{"compound": "Fe5Ni3", "space_group": "Cmmm", "method": "DFT (PBE)", "remark": "doubtful: it includes the strain energy of another functional's geometry", "formation energy [eV per atom]": 0.1}
{"compound": "WC-type niobium(III) nitride", "space_group": "P-6m2", "method": "DFT (PBEsol)", "density [g/cm³]": 8.341, "mean distance to the nearest neighbour [Å]": 2.215, "lattice constant a [Å]": 2.934, "lattice constant c [Å]": 2.856, "mean distance from the Nb site to its 6 nearest neighbours [Å]": 2.215, "observed": "a = 2.95 Å (WC type, Nb-rich limit of homogeneity range); NbN (fcc, Fm-3m): density = 8.4 g/cm³ (298 K)"}
{"compound": "MnTiO3", "space_group": "R3c", "method": "TPSS", "magnetic moment [μB per atom]": 0.0}
{"compound": "Zn6SSe3Te2", "space_group": "P3m1", "method": "PW91", "volume [Å³ per atom]": 25}
{"compound": "ordered Mg0.5Zn0.5O", "space_group": "R3m", "method": "DFT (PBE)", "volume [Å³ per atom]": 12}
{"compound": "SnGeSi4", "space_group": "P3m1", "system": "+0.75% [1-100] uniaxial strain", "method": "MACE-MPA-0 (machine-learned potential)", "energy relative to the unstrained cell [meV/atom]": 0.380, "uniaxial stress, positive in tension [GPa]": 0.702}
{"compound": "HfWN2", "space_group": "P4/mmm", "method": "DFT (PBEsol)", "volume [Å³ per atom]": 11}
{"compound": "SiGe7", "space_group": "Pmm2", "system": "+2% biaxial strain in the (100) plane, other dimensions held", "method": "GFN1-xTB (tight binding)", "energy relative to the unstrained cell [meV/atom]": 8.488, "mean in-plane stress, positive in tension [GPa]": 2.724}
{"compound": "Sc2PbHfO6", "space_group": "R-3", "system": "at a pressure of 3 GPa", "method": "DFT (PBEsol)", "hole mass (harmonic mean over directions) [m_e]": 2.411}
{"compound": "Cs2Tl2I3Cl3", "space_group": "R3m", "system": "biaxial ε_∥ = -0.5%, (0001) plane", "method": "DFT (PBEsol)", "lattice constant a [Å]": 8.255, "lattice constant c [Å]": 20.20, "density [g/cm³]": 4.853, "mean distance to the nearest neighbour [Å]": 2.987, "shortest distance from I to its first shell of neighbours [Å]": 2.926, "longest distance from I to its first shell of neighbours [Å]": 3.298}
{"compound": "ordered MoSe1.5Te0.5", "space_group": "P3m1", "system": "biaxial ε_∥ = -2.4%, (0001) plane", "method": "PBE+D3(BJ)", "electron effective mass [electron masses]": 0.44}
{"compound": "LiNiAl2", "space_group": "Fm-3m", "method": "DFT (PBE)", "volume [Å³ per atom]": 13}
{"compound": "LiF", "space_group": "Fm-3m", "system": "at 20 GPa", "method": "GW (G0W0 from PBE)", "theoretical band gap [eV]": 15.9, "observed": "LiF (Fm-3m) at ambient pressure: band gap = 13.7 eV (single crystal, optical absorption)"}
{"compound": "ordered MnSe0.5Te0.5", "space_group": "R3m", "method": "DFT (PBE)", "remark": "not the ground state", "mean Fermi velocity [10⁵ m/s]": 1.652, "largest spin moment on one atom [μB]": 4.380}
{"compound": "PdPb2", "space_group": "I4/mcm", "method": "DFT (PBEsol)", "volume [Å³ per atom]": 23, "observed": "volume = 22.95 Å³/atom (diffraction)"}
{"compound": "MgZn3S2Se2", "space_group": "P3m1", "system": "at 2 GPa", "method": "DFT (PBEsol)", "change in volume [%]": -2.807}
{"compound": "ScAl3B2N6", "space_group": "P3m1", "method": "LAK", "remark": "doubtful: the result may have an error that comes from the set-up or the analysis", "electron effective mass [electron masses]": 1.74}
{"compound": "AgPdAl2", "space_group": "Fm-3m", "system": "on the lattice of LiPdAl2", "method": "PET-OMAD-S (machine-learned potential)", "remark": "without LO-TO splitting", "highest zone-center phonon [cm⁻¹]": 291}
{"compound": "TiHf2NbO8", "space_group": "P2", "system": "+1.5% [010] uniaxial strain", "method": "MACE-MPA-0 (machine-learned potential)", "volume [Å³ per atom]": 14}
{"compound": "TiTaN2", "space_group": "P-3m1", "method": "PET-OMat-S (machine-learned potential)", "volume [Å³ per atom]": 10}
{"compound": "clinopyroxene NaTiSi2O6", "system": "-1.5% [100] uniaxial strain", "method": "DFT (PBE)", "largest spin moment on one atom [μB]": 0.838, "energy relative to the unstrained cell [meV/atom]": 1.396, "uniaxial stress, positive in tension [GPa]": -2.472}
{"compound": "Cd2Bi2S4IBr", "space_group": "Cm", "system": "biaxial ε_∥ = +3.6%, (001) plane", "method": "DFT (r2SCAN)", "hole mass (harmonic mean over directions) [m_e]": 1.189, "energy relative to the unstrained cell [meV/atom]": 12.53, "mean in-plane stress, positive in tension [GPa]": 2.050}
{"compound": "SnSi5", "space_group": "C2/m", "method": "PET-OMat-S (machine-learned potential)", "remark": "without LO-TO splitting", "highest zone-center phonon [cm⁻¹]": 491}
{"compound": "MgSnO3 (magnesium metastannate)", "space_group": "R32", "system": "at a pressure of 5 GPa", "method": "DFT (PBEsol)", "volume [Å³ per atom]": 11}